{"formula": "orthorhombic AsBiNi", "sg": "Pmn21, no. 31", "xc": "r²SCAN", "unscreened Drude ħω_p [eV]": 5.01, "lowest principal unscreened plasma frequency [eV]": 4.60, "energy of the lowest plasmon mode [eV]": 17.77, "−ε1/ε2 at 633 nm": 0.20, "solar-weighted absorptance of an optically thick sample [%]": 36, "visible transmittance T_vis at a film thickness of 10 nm [%]": 16}
{"formula": "orthorhombic LaSb4Y3", "sg": "Cmmm, no. 65", "xc": "r2SCAN+rVV10", "unscreened Drude ħω_p [eV]": 1.84, "energy of the lowest plasmon mode [eV]": 14.61, "solar-weighted absorptance of an optically thick sample [%]": 60, "visible transmittance T_vis at a film thickness of 10 nm [%]": 36, "spectral width of the hyperbolic regime [eV]": 0.00, "absorptive part ε2 of the interband dielectric function averaged from 800 to 2500 nm": 9.1}
{"formula": "orthorhombic Ga3Hf3Ru", "sg": "Cmcm, no. 63", "xc": "r²SCAN", "interband part of Im ε(ω) at a photon energy of 3 eV": 13, "interband part of Im ε(ω) at a photon energy of 5 eV": 9.8}
{"formula": "BiMgF5", "sg": "P21/c", "xc": "r²SCAN", "formation enthalpy [eV atom⁻¹]": -3.07}
{"formula": "orthorhombic CrCsF6Ga", "sg": "Imma, no. 74", "xc": "r2SCAN+U", "distance to the convex hull [meV/atom]": 12, "mass per unit volume [g/cm3]": 4.30}
{"formula": "orthorhombic Ce2CsSe6", "sg": "Immm, no. 71", "xc": "r2SCAN+rVV10", "total magnetic moment per atom [μB per atom]": 0.00}
{"formula": "orthorhombic B2Mn2Si", "sg": "Cmmm, no. 65", "xc": "r²SCAN", "average QTAIM charge of Mn [e]": 0.62, "average QTAIM charge of Si [e]": 0.46, "average QTAIM charge of B [e]": -0.85}
{"formula": "orthorhombic Cl2O4Sr", "sg": "Ccce, no. 68", "xc": "r2SCAN+rVV10", "CBM effective mass [m0]": 0.73}
{"formula": "triclinic Se5Ti3", "sg": "P-1, no. 2", "xc": "r²SCAN", "ρ × λ (worst axis) [×10⁻¹⁶ Ω m²]": 102, "current spin polarization [%]": 23}
{"formula": "monoclinic Bi10O24Se3", "sg": "C2, no. 5", "xc": "r2SCAN shifted to the HSE06 gap with spin–orbit coupling", "direct-transition absorption onset at α = 1 × 10⁴ cm⁻¹ [eV]": 3.81, "theoretical energy difference ΔE (absorption onset minus band gap) [eV]": 0.18, "direct-transition absorption onset at α = 10 × 10⁴ cm⁻¹ [eV]": 4.17, "direct optical absorption coefficient α at λ = 589 nm [per μm]": 0.00, "ideal solar cell efficiency η (thickness L = 0.5 μm, direct absorption) [%]": 0.4}
{"formula": "Ca6PtBi2", "sg": "P-62m", "xc": "r2SCAN+rVV10", "Pt 5d orbital occupancy per atom": 9.5, "normalized first moment of the occupied Pt 5d projected density of states about EF [eV]": -2.83, "Bi 6s orbital occupancy per atom": 1.9, "normalized first moment of the occupied Bi 6s projected density of states about EF [eV]": -10.92, "Bi 6p orbital occupancy per atom": 4.9, "normalized first moment of the occupied Bi 6p projected density of states about EF [eV]": -2.41}
{"formula": "orthorhombic CdSTe4Zn4", "sg": "Imm2, no. 44", "xc": "r2SCAN+rVV10", "C11 [GPa]": 92.2, "C12 [GPa]": 26.2, "C13 [GPa]": 44.7, "C22 [GPa]": 91.6, "C23 [GPa]": 44.0, "C33 [GPa]": 74.0}
{"formula": "rhombohedral Au4In3Y", "sg": "R-3m, no. 166", "xc": "r²SCAN", "average QTAIM charge of Y [e]": 1.81, "average QTAIM charge of Au [e]": -0.93, "average QTAIM charge of In [e]": 0.64}
{"formula": "monoclinic GeLi4O6Sn", "sg": "C2, no. 5", "xc": "r2SCAN shifted to the HSE06 gap", "direct-transition absorption onset at α = 1 × 10⁴ cm⁻¹ [eV]": 5.85, "theoretical energy difference ΔE (absorption onset minus band gap) [eV]": 0.26, "direct-transition absorption onset at α = 10 × 10⁴ cm⁻¹ [eV]": 6.31, "direct optical absorption coefficient α at λ = 589 nm [per μm]": 0.00, "ideal solar cell efficiency η (thickness L = 0.5 μm, direct absorption) [%]": 0.0}
{"formula": "monoclinic C8H40N4O16P4", "sg": "P21/c, no. 14", "xc": "r2SCAN+rVV10", "formation enthalpy [eV atom⁻¹]": -0.88}
{"formula": "monoclinic HgNd2O4", "sg": "C2/m, no. 12", "xc": "r²SCAN", "energy offset between the first and second valence bands [eV]": 0.06}
{"formula": "monoclinic HO5STb", "sg": "P21/c, no. 14", "xc": "r²SCAN", "effective hole mass along a direction 20° from the a axis [m0]": 6.6, "b-axis hole effective mass [m0]": 7.8, "hole mass 20° off the ab-plane normal [m0]": 12}
{"formula": "hexagonal TeZn", "sg": "P6422, no. 181", "measured": "TeZn (F-43m): band gap = 2.39 eV (2 K)", "xc": "HSE06", "theoretical energy band gap [eV]": 1.44}
{"formula": "Ba2AgSn3", "sg": "Fmmm", "xc": "r²SCAN", "average volume per atom [Å³ per atom]": 34.1}
{"formula": "monoclinic Fe4O12SrY3", "sg": "Pm, no. 6", "xc": "r2SCAN+U", "spin polarization at the Fermi level [%]": -2}
{"formula": "monoclinic F6NaRb5", "sg": "C2/m, no. 12", "xc": "r2SCAN with spin–orbit coupling", "spin splitting ΔEVB [meV]": 0.00, "VB spin-splitting coefficient α [eV Å]": 0.00, "spin splitting of the conduction band [meV]": 0.00, "coefficient α of the linear-in-k spin splitting in the conduction band [eV Å]": 0.00}
{"formula": "Rb2PO3F", "sg": "Pnma", "xc": "r²SCAN", "mean Rb Bader volume [Å^3]": 25.9, "mean P Bader volume [Å^3]": 3.0, "mean O Bader volume [Å^3]": 18.5, "mean F Bader volume [Å^3]": 16.7}
{"formula": "tetragonal Hf2Si2W", "sg": "P4/mbm, no. 127", "xc": "r²SCAN", "5d-projected local density of states at the Fermi level per eV per hafnium atom": 0.25, "5d-projected local density of states at the Fermi level per eV per tungsten atom": 0.52, "3p-projected local density of states at the Fermi level per eV per silicon atom": 0.066}
{"formula": "o-Mo9Se11", "xc": "r²SCAN", "average QTAIM charge of Mo [e]": 0.82, "average QTAIM charge of Se [e]": -0.67}
{"formula": "Sr3LaBiCu2HgO10", "sg": "P1", "xc": "r2SCAN+U", "O 2p orbital occupancy per atom": 5.1, "normalized first moment of the occupied O 2p projected density of states about EF [eV]": -3.02}
{"formula": "trigonal BiO6SbTe", "sg": "P-31c, no. 163", "xc": "r²SCAN", "O quadrupolar coupling magnitude [MHz]": 5.65, "frequency of the uppermost O NQR line [MHz]": 1.63}
{"formula": "monoclinic AgIr4S8", "sg": "C2/m, no. 12", "xc": "r²SCAN", "average volume per atom [Å³ per atom]": 17.6}
{"formula": "MnPd4In3", "sg": "P4/mmm", "xc": "r²SCAN", "interband part of Im ε(ω) at a photon energy of 3 eV": 8.3, "interband part of Im ε(ω) at a photon energy of 5 eV": 7.4}
{"formula": "monoclinic AmBaO8P2", "sg": "C2/c, no. 15", "xc": "r2SCAN shifted to the HSE06 gap", "index of refraction at 589 nm approximately perpendicular to the bc-plane": 2.02, "b-axis refractive index at 589 nm": 2.33, "n (λ = 589 nm, E at 6° to c)": 2.42}
{"formula": "rhombohedral BiBr6KTl2", "sg": "R3, no. 146", "xc": "r2SCAN+rVV10", "average volume per atom [Å³ per atom]": 37.2}
{"formula": "orthorhombic Co2IrZr6", "sg": "Immm, no. 71", "xc": "r²SCAN", "400–700 nm absorption cross section per volume of a sphere in water in the small-particle limit [μm²/μm³]": 12, "700–1350 nm absorption cross section per volume of a sphere in water in the small-particle limit [μm²/μm³]": 3.9}
{"formula": "tetragonal Ir2Y5Zn", "sg": "I4/mcm, no. 140", "xc": "r²SCAN", "Re εr at 633 nm wavelength": -5.2, "imaginary permittivity ε″ at 633 nm": 18}